Simulation summary

PET-MAD-S 1.6 (machine-learned potential) gives GeSi2N4 (space group #6) ((001)-plane biaxial strain: -0.8%) a strain energy of 1.778 meV/atom and a mean in-plane stress (negative in compression) of -3.337 GPa.
DFT-PBE predicts that HfTiO4 (space group #141) (cell parameters taken from HfSiO4) has a calculated minimum direct energy gap of 4.126 eV.
LAK predicts that Sn4As (space group #139) has an electronic density of states near the Fermi level (within about 0.2 eV) of 0.498 states/eV per atom.
DFT-PBEsol gives ScTaO2S2 (space group #166) an atomic volume of 14 Å3/atom.
DFT-PBE gives HfNb3O8 (space group Immm) (-2% biaxial strain in the (001) plane) an electronic density of states near the Fermi level (within about 0.4 eV) of 0.489 states/eV per atom, a strain energy of 16.37 meV/atom and a mean in-plane stress (negative in compression) of -11.19 GPa.
B3LYP gives 1T-HfSe2 (under 1 GPa pressure) a calculated electronic band gap of 1.6 eV. In experiments on HfSe2 (CdI2 type, P-3m1) at ambient pressure, the band gap is 1.13 eV (indirect, optical absorption).
DFT-PBEsol predicts that BaSrScTaO6 (space group F-43m) has an atomic volume of 13 Å3/atom.
DFT-PBEsol predicts that lonsdaleite Si ((10-10)-plane biaxial strain: +0.5%) has an atomic volume of 20 Å3/atom. In the lab, unstrained Si (Fd-3m) shows a volume of 20.02 Å³/atom (298 K, diffraction).
HSE06@PBE gives AlGa5P6 (space group Cm) a calculated electronic band gap of 2.3 eV.
DFT (LDA) gives TiO2 (space group #60) (cell parameters taken from SnO2) (remark: doubtful) an electron effective mass m* of 2.22 m0. In experiments on unstrained TiO2 (anatase, I41/amd), the electron mass is 1 m_e (smallest effective mass, slightly oxygen-deficient).
DFT-PBEsol predicts that Ag2Al2SeS3 (space group C2) (+3% biaxial strain in the (001) plane) has an atomic volume of 22 Å3/atom.
PBE+U predicts that Ag2HgV2O7 (space group P-421m) has a maximum local spin moment of 0.000 μ_B.